First-principles data

When tetragonal B2Te5 (#87) is calculated with HSE03, the calculated minimum direct energy gap is 1.271 eV.
We ran PBE+D4 on buetschliite (CaK2C2O6) (biaxially strained by -3% in the (0001) plane) and found that its calculated minimum direct energy gap is 4.348 eV.
We ran HSE06@PBE on Ta2O5 (Cmmm) (+4.5% uniaxial strain along [100]) and found that its calculated minimum direct energy gap is 4.391 eV. As measured, unstrained Ta2O5 (Amm2) has a band gap of 4.0 eV (powder, diffuse reflectance).
When Sc2SnHfO6 (R-3) (at 3 GPa) is calculated with PBE0+D3(BJ), the calculated minimum direct energy gap is 4.317 eV.
We ran PBE on rhombohedral Ga3YO6 (#146) (biaxially strained by -3% in the (0001) plane) and found that its calculated minimum direct energy gap is 3.092 eV.
We ran GW (G0W0@PBE) on monoclinic NaHS (#11) ([001]–[010] shear strain: +3.6%) and found that its calculated minimum direct energy gap is 5.284 eV.
When wurtzite AlP (#186) is calculated with GW (G0W0@PBE), the calculated minimum direct energy gap is 3.374 eV. When AlP (F-43m) is measured, the smallest direct gap is 3.6 eV (298 K).
We ran PBE+D3(BJ) on cubic Al2BiLuO6 (#225) (pressurized to 6 GPa) and found that its calculated minimum direct energy gap is 2.689 eV.